Calculated properties

r2SCAN+rVV10 predicts that hexagonal Tl3BO3 in P63/m has a formation energy from the elements of -1.46 eV/atom. r²SCAN gives hexagonal ThRhPdH in P-6m2 a formation energy from the elements of -0.61 eV/atom. r²SCAN predicts that monoclinic CaIn2O4 in C2/m has a net magnetic moment μ of 0.00 Bohr magnetons per atom. r²SCAN gives cubic InAl3As4 in P-43m an ε∞ of 8.95. r²SCAN predicts that TiNiSb in F-43m has a solar absorptivity of a planar surface of 57 %, a plasmonic figure of merit −ε′/ε″ at 555 nm of 0.00, a spectral reflectance at 555 nm of 47 %, a daylight transmittance at a film thickness of 10 nm of 24 %, a reflectivity difference ΔR between polarisations at λ = 555 nm of 1 points and a ratio of the two largest principal plasma energies (smaller/larger) of 1. HSE gives orthorhombic TlAsO3 in Pma2 a formation energy from the elements of -1.08 eV/atom. r2SCAN+rVV10 gives Be3AsP in I212121 a formation energy from the elements of -0.25 eV/atom. isotropic Eliashberg theory in r2SCAN predicts that cubic Li5Au8Sn3 in Pm-3m has a r2SCAN superconducting transition temperature from isotropic Eliashberg theory of 1.5 K. HSE gives NH4F-I a computed E_gap of 7.84 eV. r²SCAN predicts that Li3Pd2Pt in P-62m has a ħω_p (r²SCAN) of 6.61 eV, a 300 K resistivity of 8-nm-wide square nanowires calculated with the r²SCAN functional of 8.1 μΩ-cm, a Ziman resistivity ρe-ph at T = 77 K (r²SCAN) of 0.66 μΩ-cm, a temperature coefficient of the phonon-limited resistivity at 300 K in r2SCAN of 0.366 % per K, a Drude momentum relaxation time at T = 300 K calculated with r²SCAN of 27.5 fs and a resistivity anisotropy ρ_max/ρ_min of 3.73. r²SCAN predicts that rhombohedral Li4PdHg2Cd in R-3m has a shear modulus of 15 GPa and an elastic modulus (E) of 41 GPa. HSE gives AgAlO2 in I-42d a computed E_gap of 2.32 eV. In the lab, AgAlO2 (Pna21) shows a band gap of 2.95 eV (powder).